Computed values

[r²SCAN] Mn₆NiZnSn in P3m1: site magnetic moment (max.) = 3.84 μB, magnetic energy difference ΔE = E_other − EFM (lowest-energy other order) = -135 meV per magnetic atom
[r2SCAN+rVV10] ZrCuSiAs-type LaMnAsO in P4/nmm: V/N = 18.9 Å³/atom
[HSE] BaMgSiO₄ (barium magnesium orthosilicate) in I4̄: theoretical bandgap = 6.11 eV
[r²SCAN] Mn₅Co₂Al₃ in P4/mmm: formation energy = -0.26 eV/atom
[r²SCAN] Mn₂BeAl in Fm3̄m: formation energy = -0.12 eV/atom
[r²SCAN] BaMn₂O₃ in Immm: V/N = 14.0 Å³/atom; vs experiment: volume = 14.23 Å³/atom (diffraction)
[r2SCAN+U] FeCrO3 in R32: lattice mismatch strain on Ni(111) (best symmetry-preserving match) = 1.9 %, minimal coincident interface area (MCIA) with Ni(111) at 2% tolerance = 21 Å², epitaxial strain on Ni(111) (best simple symmetry-preserving lattice match) = 1.9 %, ε_misfit on Ni(111) (best simple lattice match) = 1.9 %
[r²SCAN] CsFe₂AsS in I4mm: magnetization M = 0.00 μ_B/atom
[r2SCAN+U] CrVO₃ in R3̄: V/N = 9.9 Å³/atom
[evGW0 from PBE] BaMgGeO₄ in I4̄: minimum direct band gap (evGW0) = 6.86 eV
[r²SCAN] Mn₆Co₄Ga₂Al₃ in I4/mmm: lattice mismatch strain on Fe(001) (best symmetry-preserving match) = 1.4 %, minimal coincident interface area (MCIA) with Fe(001) at 2% tolerance = 8.00 Å², ε_misfit on Fe(001) (best simple lattice match) = 1.4 %
[r²SCAN] SrMnO₃ (strontium manganite) in Pm3̄m: lattice mismatch strain on Ni(001) (best symmetry-preserving match) = 8.2 %, minimal coincident interface area (MCIA) with Ni(001) at 2% tolerance = 163 Å², epitaxial strain on Ni(001) (best simple symmetry-preserving lattice match) = 8.2 %, ε_misfit on Ni(001) (best simple lattice match) = 8.2 %
[HSE] La₂Mn₂O₃Se₂ in I4/mmm: formation energy = -2.49 eV/atom
[r²SCAN] Cs₂RbMoO₃F₃ in R3m: ρ = 4.58 g/cc, ΔE vs. competing phases = -25 meV per atom, crystal binding energy relative to isolated atoms = 4.58 eV/atom
[r²SCAN] alpha-manganese arsenide in P6₃/mmc: theoretical bandgap = 0.00 eV; vs experiment: band gap = 0 eV (metallic, no gap)
[r2SCAN+U] AlCrO₃ in R3̄: ρ = 4.63 g/cc, ΔE vs. competing phases = 12 meV per atom
[PBE+U] B1 manganese monoxide: theoretical bandgap = 1.60 eV; vs experiment: band gap = 3.6 eV (298 K)
[r²SCAN] ThOs₃P₂ in P6/mmm: magnetization M = 0.00 μ_B/atom
[PBEsol+DMFT at 600 K with a fixed double counting] MnBe in Pm3̄m, double counting: fixed, kelvin: 600: magnetic-ion contribution to the states at the poorer edge of the DMFT gap (0 if there is no gap or a wide band sets it) = 0.0 %
[r²SCAN] Heusler Co₂TiGe: theoretical bandgap = 0.00 eV
[r²SCAN] CrNi₃Cu₂Al₄ in P4/mmm: V/N = 12.3 Å³/atom
[r2SCAN+U] MnMo₂Cl₆ in P4₂/mmc: magnetization M = 0.00 μ_B/atom
[r2SCAN+rVV10] Ba₈Sb₄H₂O in I4/mmm: magnetization M = 0.00 μ_B/atom
[HSE] LiF in R-3m: theoretical bandgap = 11.51 eV; vs experiment: LiF (Fm-3m): band gap = 14.2 eV (single crystal, direct)